- GaO in Immm, orthorhombic, biaxial ε∥ = +3%, (001) plane: DFT-r2SCAN volume 14.0 A^3/atom
- hcp Ga: DFT (LDA) volume 17.2 A^3/atom [experimental value: Ga (Cmcm): volume = 18.68 Å³/atom (257 K, diffraction)]
- Al3Ag in C2/c, monoclinic: PET-OMAD-S (machine-learned potential) volume 16.3 A^3/atom
- AuPt in P6_3/mmc, hexagonal: DFT (LDA) volume 15.8 A^3/atom